According to HSE, Tl4Ta2Se11 [P-1] has a calculated bandgap energy of 1.63 eV.
At the HSE level, Co3MnH4 [Pm-3m] shows a calculated bandgap energy of 0.00 eV.
At the HSE level, BaSiSe3 [P21/c] shows a calculated bandgap energy of 3.21 eV.
At the HSE level, calcium hexafluorosilicate (CaSiF6) [R-3] shows a calculated bandgap energy of 10.16 eV.
According to HSE, YbLiAs [Pnma] has a calculated bandgap energy of 1.05 eV.
According to HSE, NiCo4Zr [F-43m] has a calculated bandgap energy of 0.00 eV.
According to r²SCAN, Al4IrBa [Pmma] has a calculated bandgap energy of 0.00 eV.
At the HSE level, Ag2LiCl6 [P21/c] shows a calculated bandgap energy of 0.00 eV.
At the HSE level, ordered Rb0.25Li0.75TaO3 [Im-3] shows a calculated bandgap energy of 4.43 eV.
According to r²SCAN, PdNi8Fe2 [C2/m] has a calculated bandgap energy of 0.00 eV.
At the HSE level, Cu3FrO2 [P-3m1] shows a calculated bandgap energy of 2.70 eV.
According to HSE, NaTaB2O6 [R-3] has a calculated bandgap energy of 5.69 eV.
At the r²SCAN level, Cd2Cs [Imma] shows a calculated bandgap energy of 0.00 eV.
At the HSE level, Ce2O3 [Ia-3] shows a calculated bandgap energy of 2.38 eV. When Ce2O3 (P-3m1) is measured, the optical gap is 2.4 eV (at an unstated temperature, on a single crystal).
According to r²SCAN, Ta6VOs [I4/mmm] has a calculated bandgap energy of 0.00 eV.
At the r²SCAN level, Zn6AuPd [P4/mmm] shows a calculated bandgap energy of 0.00 eV.
According to HSE, In2AuCuTe4 [I-42m] has a calculated bandgap energy of 0.45 eV.
According to r2SCAN+rVV10, PaHI2 [P63/mmc] has a calculated bandgap energy of 0.00 eV.
At the HSE level, BaLaBiCuO5 [P4mm] shows a calculated bandgap energy of 1.56 eV.
At the HSE level, MnZnRb2Cl6 [Fm-3m] shows a calculated bandgap energy of 3.47 eV.
According to r2SCAN+rVV10, In2(SO4)3·5H2O [P-1] has a calculated bandgap energy of 5.04 eV.
At the HSE level, LiHfIrSi [F-43m] shows a calculated bandgap energy of 2.46 eV.
At the r²SCAN level, Ag2Pd [I4/mmm] shows a calculated bandgap energy of 0.00 eV.
At the HSE level, Rb2Pm2PaS6 [C2/m] (remark: 4f levels left out) shows a calculated bandgap energy of 1.88 eV.
At the HSE level, VHTeSe [R3m] shows a calculated bandgap energy of 1.18 eV.
At the HSE level, Sc4O4Se3 [Amm2] shows a calculated bandgap energy of 1.35 eV.
At the HSE level, C4H10N4Si [P21] shows a calculated bandgap energy of 6.83 eV.
At the HSE level, C13H10BrNO [P21] shows a calculated bandgap energy of 3.06 eV.
According to r²SCAN, TlRbGeO2S [P-1] has a calculated bandgap energy of 2.69 eV.
At the HSE level, Cu2YSrBaTlO7 [Pm] shows a calculated bandgap energy of 2.26 eV.
According to HSE, CrMg6O8 [Fm-3m] has a calculated bandgap energy of 2.84 eV.
According to HSE, Ba3CaS4 [P4/mmm] has a calculated bandgap energy of 3.02 eV.